{"compound": "CaIr3GaGe", "space_group": "P-6m2", "method": "r²SCAN", "cell volume per atom [Å³ per atom]": 17.2}
{"compound": "K2AuAlAs2", "space_group": "P4_2/m", "method": "r²SCAN", "cell volume per atom [Å³ per atom]": 28.3}
{"compound": "Mn2FeO3F", "space_group": "Ima2", "method": "r2SCAN+U+rVV10", "cell volume per atom [Å³ per atom]": 11.8}
{"compound": "BeHF", "space_group": "C2/m", "method": "r2SCAN+rVV10", "cell volume per atom [Å³ per atom]": 11.6}
{"compound": "La2AlVO6", "space_group": "P2_1/c", "method": "r²SCAN", "cell volume per atom [Å³ per atom]": 11.5}
{"compound": "La3Fe2Ni13", "space_group": "Cmmm", "method": "r²SCAN", "cell volume per atom [Å³ per atom]": 14.3}
{"compound": "MnRhSi", "space_group": "P-62m", "method": "PBE", "cell volume per atom [Å³ per atom]": 13.8}
{"compound": "Cs2PtCr2S4", "space_group": "Fmmm", "method": "PBE", "cell volume per atom [Å³ per atom]": 28.1}
{"compound": "ScZnGa", "space_group": "P6_3/mmc", "method": "r²SCAN", "cell volume per atom [Å³ per atom]": 17.3}
{"compound": "aluminium arsenite", "space_group": "P2_1/c", "method": "r2SCAN+rVV10", "cell volume per atom [Å³ per atom]": 13.6}
{"compound": "Cs2RbBiF6", "space_group": "P2_1/c", "method": "r²SCAN", "cell volume per atom [Å³ per atom]": 23.3, "lab value": "Cs2RbBiF6 (Fm-3m): volume = 22.96 Å³/atom (diffraction)"}
{"compound": "K3NaS2", "space_group": "P4_2/mcm", "method": "r2SCAN+rVV10", "cell volume per atom [Å³ per atom]": 30.5}
{"compound": "Au12S3Br4", "space_group": "Fmm2", "method": "r2SCAN+rVV10", "cell volume per atom [Å³ per atom]": 24.4}
{"compound": "Rb2NiPtF6", "space_group": "P4/mmm", "method": "r2SCAN+U", "cell volume per atom [Å³ per atom]": 15.1}
{"compound": "NaWOF2", "space_group": "Pna2_1", "method": "r2SCAN+rVV10", "cell volume per atom [Å³ per atom]": 12.2}
{"compound": "Pb2OsBr6", "space_group": "Fm-3m", "method": "r2SCAN+rVV10", "cell volume per atom [Å³ per atom]": 27.1}
{"compound": "CdMn4O5", "space_group": "R-3m", "method": "r2SCAN+U", "cell volume per atom [Å³ per atom]": 11.4}
{"compound": "Li2TlBO4", "space_group": "I-42m", "method": "r²SCAN", "cell volume per atom [Å³ per atom]": 9.8}
{"compound": "KBS2O8", "space_group": "P1", "method": "HSE06", "cell volume per atom [Å³ per atom]": 13.6}
{"compound": "potassium dicyanamide", "space_group": "P1", "method": "r²SCAN", "cell volume per atom [Å³ per atom]": 13.4, "lab value": "KC2N3 (P21/c): volume = 15.18 Å³/atom (diffraction)"}
{"compound": "cubic perovskite caesium cadmium fluoride", "space_group": "Pm-3m", "method": "PBE", "cell volume per atom [Å³ per atom]": 18.9}
{"compound": "TiV2O7", "space_group": "Amm2", "method": "r²SCAN", "cell volume per atom [Å³ per atom]": 21.0}
{"compound": "SrNiTeO6", "space_group": "P312", "method": "r2SCAN+U", "cell volume per atom [Å³ per atom]": 13.2}
{"compound": "La2LuCoO6", "space_group": "P2_1/c", "method": "r²SCAN", "cell volume per atom [Å³ per atom]": 12.7}